Computed values

MgZn2O3 (I-4m2) / AM05 / average volume per atom 12 A^3/atom
CoCu3 (R-3m) / DFT-LDA (remark: doubtful: it includes the strain energy of another functional's geometry) / heat of formation 0.1 eV/atom
tetragonal scheelite BiVO4, +2% (001) biaxial strain / DD-r2SCANH / calculated Eg (direct) 3.641 eV
NbCoSi (F-43m) / DFT (PBEsol) / calculated VBM–CBM gap 0.8 eV
Ta3Tl (P4/mmm) / HSE06 hybrid DFT / density of states within about 0.2 eV of the Fermi energy 0.391 states/eV per atom / avg. Fermi velocity vF 4.302 10⁵ m/s
Li2SOH2 (Pmn21) / HSE06 hybrid DFT / heat of formation -1.2 eV/atom
SnC (P42/mnm) / DFT (PBEsol) / lowest optical-branch frequency at the BZ center (negative for an imaginary mode) 45.89 cm⁻¹
CdZn3TeSe3 (Pm) / DFT (PBEsol) / B0 57 GPa
Pd4Cu3 (R3) / PBEsol+DMFT / maximum long-time d-shell magnetic moment in the paramagnetic phase 0.039 Bohr magnetons / max. d-shell μ_inst 0.618 Bohr magnetons / quasi-particle mass in units of the bare band mass 1.049
LiIn2NbO6 (R3) / HSE06+BSE / n(589 nm) with excitonic effects 2.242
PtCuAl6 (P4/mmm) / PET-MAD-S 1.6 (machine-learned potential) / lowest optical-branch frequency at the BZ center (negative for an imaginary mode) 84.68 cm⁻¹
PtNiSi (P4/nmm) / HSE06 hybrid DFT / density of states within about 0.4 eV of the Fermi energy 0.089 states/eV per atom
CuAg2Pd (I4/mmm) / HSE06 hybrid DFT / heat of formation -0.1 eV/atom
Sc3Cu3SiGe2 (P-62m) / HSE06 hybrid DFT / heat of formation -0.7 eV/atom
Lu2Ni2Al (Immm) / DFT (PBEsol) / lowest optical-branch frequency at the BZ center (negative for an imaginary mode) 107.7 cm⁻¹
SiP (P-3m1), (0001) plane strained biaxially by +1%, remaining dimensions unchanged / r2SCAN50 / calculated Eg (direct) 4.822 eV [lab value: unstrained SiP (Cmc21): band gap 1.71 eV]
Si2CGe (Fmm2) / SevenNet-0 (machine-learned potential) / heat of formation 0.4 eV/atom
Ga4AlAs3Sb2 (R3m), -2.4% (10-10) biaxial strain / DFT (PBEsol) (remark: without LO-TO splitting) / highest phonon wavenumber at q = 0 (without LO–TO splitting) 370 cm⁻¹
Si3CGe2 (I-4m2) / PET-OMAD-S (machine-learned potential) / average volume per atom 17 A^3/atom
Zr3AgZn2 (P4/mmm), +1.6% biaxial strain in the (001) plane, other dimensions held / rev-vdW-DF2 / density of states within about 0.2 eV of the Fermi energy 0.708 states/eV per atom
TiTaZn4 (P4/mmm) / HSE06 hybrid DFT / average volume per atom 15 A^3/atom
RuPt3 (I4/mmm) / HSE06 hybrid DFT / heat of formation 0.0 eV/atom
LaY5Sc2O12 (P1) / SG4 / ΔE_mix vs. R-3 Y3ScO6 and R-3 La3ScO6 7.175 meV atom⁻¹
YAlCl6 (C2) / TASK (remark: doubtful) / CBM effective mass 1.62 m0